DFT results

double perovskite NiMoBa2O6 (#225) by HSE06 (remark: not the ground state) → calculated band gap 3.5 eV
Zn3Ga3Si2TaO14 (P321) by PBE0 → calculated band gap 5.2 eV
Pd7Ta (#139) by PBEsol → calculated band gap 0.0 eV
In2Ba2O5 (#46) by DSH → calculated band gap 3.1 eV [lab value: optical gap 2.94 eV (at an unstated temperature, by diffuse reflectance spectroscopy, on a polycrystal)]
Hf2PtS6 (C2/m), at 6 GPa by HSE06+D3(BJ) → calculated band gap 1.1 eV
GaAlTe3 (#25) by HSE03 → calculated band gap 0.9 eV
Cs2H2Te (C2/c), +2% biaxial strain in the (010) plane, other dimensions held by MS-PBEl → calculated band gap 3.1 eV
Al2CoFe4 (#166) by r2SCAN → calculated band gap 0.0 eV
Bi4Sc5S (#139), constrained to the Sc5Sb4S lattice by r2SCAN → calculated band gap 0.0 eV
Pt2TiS5Se (#156), ε_biax = +2% in the (0001) plane, all other strains zero by HSE06+D3(BJ) → calculated band gap 0.8 eV
Ti2Ga2O7 (#12) by LDA → calculated band gap 2.9 eV
NiLi2Br5 (#8), ε_biax = +1.6% in the (010) plane, all other strains zero by HSE06 → calculated band gap 1.0 eV
WTe2 (#187) by rev-vdW-DF2 → calculated band gap 0.9 eV [lab value: WTe2 (1T', 6-layer polytype): band gap 0.06 eV (quantum spin Hall monolayer on bilayer graphene/6H-SiC, scanning tunneling spectroscopy)]
Mg5SnSe4Te2 (#156) by DD-RSH-CAM → calculated band gap 1.9 eV
C40 TaGe2 by HISS → calculated band gap 0.0 eV [lab value: band gap 0 eV (C40, a metal, no gap)]
CaSbO3 (#148), constrained to the CaBiO3 lattice by HSE06 → calculated band gap 2.3 eV